{"formula": "HfSiO4", "sg": "I41/amd", "case": "(110) surface, 7.0 Å film", "xc": "HSE06@PBE", "ionization potential (IP) [eV]": 9.12}
{"formula": "monoclinic Co2Al5 (001)", "sg": "C2/m, #12", "case": "film thickness 11.9 Å", "xc": "LDA", "mean NN distance [angstrom]": 2.398, "film thickness t from the outermost nuclear positions [angstrom]": 10.95, "shortest nearest-neighbor distance [angstrom]": 2.378}
{"formula": "trigonal NbWCN (11-20)", "sg": "P3m1, #156", "case": "film thickness 8.8 Å", "xc": "PBE", "DOS near E_F (about ±0.2 eV) [states/eV per atom]": 0.526}
{"formula": "ZrTi3Mo4Si8", "sg": "C2", "xc": "PBE", "DOS near E_F (about ±0.4 eV) [states/eV per atom]": 0.606}
{"formula": "monoclinic YScInGaN4", "sg": "P2/m, #10", "xc": "SevenNet-l3i5 (machine-learned potential)", "formation energy from the elements [eV per atom]": -0.80}
{"formula": "monoclinic Al2Cu (001)", "sg": "P2/m, #10", "case": "film thickness 19.7 Å", "xc": "EAM (force field)", "specific surface energy [J m-2]": 1.26}
{"formula": "cubic scandium oxide", "sg": "Ia-3, #206", "case": "neutral Sc self-interstitial, in the scandium-rich limit, using a cell of 40 atoms", "xc": "MACE-MPA-0 (machine-learned potential)", "defect formation energy [eV]": 2.05}
{"formula": "Ga2Al4As2PSb3", "sg": "Pm", "xc": "HSE06", "calculated band-gap energy [eV]": 1.15}
{"formula": "tetragonal K5BaSrSb3", "sg": "I-4m2, #119", "xc": "PBE+D4", "electron effective mass m* [m0]": 0.16}
{"formula": "CaSiGe", "sg": "R3m", "xc": "LDA", "Debye temperature from elastic wave velocities [K]": 432.5}
{"formula": "Ba2PbAs2", "sg": "Cmc21", "xc": "HSE06@PBE", "calculated band-gap energy [eV]": 0.52}
{"formula": "ZrAl3-type Pd3Tl", "sg": "I4/mmm", "case": "neutral H interstitial, 32-atom cell", "xc": "r2SCAN+D3(BJ)-ATM", "DOS near E_F (about ±0.4 eV) [states/eV per atom]": 0.326}
{"formula": "rock-salt lithium chloride", "sg": "Fm-3m, #225", "xc": "PBE+D4", "calculated largest spacing between adjacent energy levels near the Fermi level [eV]": 6.535, "calculated HOMO-LUMO gap [eV]": 6.535, "expt.": "band gap = 9.4 eV (rock salt, mostly low-temperature values)"}
{"formula": "TaMnGe4", "sg": "C2/m", "case": "(100) surface, 16.3 Å film", "xc": "LDA", "mean NN distance [angstrom]": 2.552, "film thickness t from the outermost nuclear positions [angstrom]": 15.10, "shortest nearest-neighbor distance [angstrom]": 2.438}
{"formula": "cubic boron antimonide (BSb)", "sg": "F-43m, #216", "xc": "LDA", "longitudinal acoustic velocity (polycrystalline average) [km/s]": 6.089, "polycrystalline shear wave velocity [km/s]": 3.847, "Debye temperature from elastic wave velocities [K]": 485.9}
{"formula": "monoclinic Si5Ge3", "sg": "Cm, #8", "xc": "PBEsol", "average volume per atom [Å³/atom]": 22.0}
{"formula": "tetragonal Nb2CrFe (110)", "sg": "P4/mmm, #123", "case": "film thickness 8.6 Å", "xc": "PBEsol", "magnetization M [μ_B/atom]": 0.33}
{"formula": "monoclinic Ga6Al2In4As3Sb9", "sg": "Cm, #8", "xc": "r²SCAN", "alloy formation enthalpy from the R3m parent compounds Ga2Al2AsSb3 and Ga2In2AsSb3 [meV atom⁻¹]": -2.286}
{"formula": "hexagonal cobalt aluminide (CoAl)", "sg": "P-6m2, #187", "case": "(11-20) facet, film thickness 5.4 Å", "xc": "LDA", "remark": "doubtful", "spin polarization near E_F [%]": -40.59}
{"formula": "SiGe", "sg": "Pmma", "xc": "r²SCAN", "incompressibility [GPa]": 84}
{"formula": "phenacite-type germanium nitride", "case": "substitutional C on the N site (site 1 of 2), 1 of 16 replaced", "xc": "PBEsol", "length of lattice vector a [angstrom]": 8.064, "length of lattice vector c [angstrom]": 3.098, "average of the 3 shortest interatomic distances from the doping site [angstrom]": 1.889, "relative change in volume per atom [%]": 1.079}
{"formula": "ReMoO6", "case": "atomically thin sheet", "xc": "AM05", "remark": "doubtful", "workfunction [eV]": 6.40}
{"formula": "rhombohedral Bi2Te2Se", "sg": "R-3m, #166", "case": "atomically thin sheet, 3-layer stack", "xc": "PBE+D3(BJ)", "cleaving energy [J m-2]": 0.44}
{"formula": "cubic Li2PdAl (110)", "sg": "F-43m, #216", "case": "film thickness 6.5 Å", "xc": "PBE", "calculated band-gap energy [eV]": 0.00}
{"formula": "tetragonal FeCoNi", "sg": "I4mm, #107", "xc": "EAM (force field)", "arithmetic mean of the Voigt and Reuss shear moduli [GPa]": 56.22, "Hill Young's modulus E_H [GPa]": 150.5, "elastic tensor component C11 [GPa]": 264.8, "elastic tensor component C12 [GPa]": 60.30, "elastic tensor component C13 [GPa]": 143.1, "elastic tensor component C33 [GPa]": 173.9, "expt.": "FeCoNi (alloy, Fm-3m): shear modulus = 65 GPa (isotropic average from single-crystal sound velocities), Young's modulus = 174 GPa (isotropic average from single-crystal sound velocities)"}
{"formula": "rhombohedral Lu2Pt2BiSb", "sg": "R3m, #160", "xc": "PBE", "remark": "doubtful: it includes the strain energy of another functional's geometry", "formation energy from the elements [eV per atom]": -0.99}
{"formula": "Ta2O5", "sg": "Pmmn", "xc": "r2SCAN+D3(BJ)", "calculated band-gap energy [eV]": 2.78, "expt.": "Ta2O5 (phase not stated): band gap = 4.0 eV (approximate)"}
{"formula": "trigonal PtNiCuAl2", "sg": "P3m1, #156", "case": "neutral vacant Cu site, 30 atoms per supercell", "xc": "PBEsol", "DOS near E_F (about ±0.4 eV) [states/eV per atom]": 0.460}
{"formula": "orthorhombic In2AlAsSb2 (010)", "sg": "Imm2, #44", "case": "film thickness 19.8 Å", "xc": "LDA", "ionization potential (IP) [eV]": 4.77}
{"formula": "Ag", "sg": "R-3m", "case": "(11-20) surface, 7.1 Å film", "xc": "LDA (VWN)", "remark": "doubtful: it includes the strain energy of another functional's geometry", "specific surface energy [J m-2]": 1.37, "expt.": "Ag (Fm-3m): mean surface energy = 1.14 J/m²"}
{"formula": "monoclinic W2SSe3", "sg": "C2/m, #12", "xc": "r2SCAN+D3(BJ)", "calculated band-gap energy [eV]": 1.05}
{"formula": "orthorhombic silver nitrite (AgNO2)", "sg": "Imm2, #44", "case": "atomically thin sheet, 1 ML", "xc": "r2SCAN+D4", "calculated band-gap energy [eV]": 1.37}